First-principles data

HSE06@PBE gives ordered CdS₀.₅Se₀.₅ (P1) a calculated band gap of 1.64 eV. DFT-PBEsol gives β-K₂Hg₃Ge₂S₈ a calculated band gap of 1.44 eV. Experimentally, it has a band gap of 2.7 eV. GW (G0W0@PBE) gives ordered Ge₀.₅Si₀.₅S₂ (I4̄) a calculated band gap of 3.87 eV. PBEsol0 gives ordered W₀.₅Mo₀.₅Se₂ (P6̄m2) ((0001)-plane biaxial strain: +1.6%, cell clamped out of plane) a calculated band gap of 1.96 eV. In the lab, W0.5Mo0.5Se2 (monolayer, P63/mmc) shows an optical gap of 1.57 eV (monolayer, 300 K, photoluminescence). GW (G0W0@PBE) gives ordered Hf₀.₇₅Zr₀.₂₅O₂ (P1) a calculated band gap of 5.73 eV. PW91 predicts that ordered Ta₀.₅Nb₀.₅N (Cm) has a calculated band gap of 0.00 eV. r2SCAN+rVV10 predicts that rocksalt NaF has a calculated band gap of 7.41 eV. In the lab, it shows a band gap of 11.5 eV (approximate value). DFT (LDA) gives BaGeCO (P3m1) (constrained to the PbGeCO lattice) (remark: doubtful: the gap is so narrow that the bands may be crossed or inverted) a calculated band gap of 0.06 eV. PBE0@PBE predicts that WSSe (P3m1) has a calculated band gap of 1.89 eV. Experimentally, WSSe (P3m1) has an optical gap of 1.84 eV (film, 1 layer, photoluminescence band centre). DFT (r2SCAN) predicts that HfSnS₄ (P3̄m1) ((0001) plane strained biaxially by +1.6%) has a calculated band gap of 1.18 eV. HSE06@PBE gives HfZrBr₄Cl₄ (P2) (uniaxial [100] strain of -1.5%) a calculated band gap of 4.36 eV. DFT (LDA) gives Ba2ZrSnO6 (Fm-3m) a calculated band gap of 4.29 eV. In the lab, BaZr0.5Sn0.5O3 (alloy, Pm-3m) shows a band gap of 4.2 eV (UV-vis diffuse reflectance at room temperature). DFT-PBEsol gives MnTe (Fm3̄m) (ferromagnetic (111) planes stacked antiferromagnetically) a calculated band gap of 0.00 eV. Experimentally, MnTe (P63/mmc) has a band gap of 1.3 eV (approximate). DFT-PBE predicts that Cd₂ZnS₃ (C2) ((001) plane strained biaxially by +1%) has a calculated band gap of 1.30 eV. SCAN predicts that LuTaO₄ (P4̄m2) (10 GPa) has a calculated band gap of 2.42 eV. DFT-PBE gives CuAu-ordered Ga₀.₅Al₀.₅As ((001) plane strained biaxially by -2%) a calculated band gap of 0.94 eV.